Benchmark for CaSi2B2O8 (Pnma)

### Highest zone-center phonon (calculated without LO-TO splitting)
| source | value | notes |
|---|---|---|
| expt. | 1175 cm⁻¹ | Raman |
| r2SCAN meta-GGA | 1177 cm⁻¹ | calculated |

### Debye temperature
| source | value | notes |
|---|---|---|
| expt. | 723 K | single crystal, from elastic constants, mean sound speed from measured single-crystal elastic constants |
| r2SCAN meta-GGA | 724 K | calculated |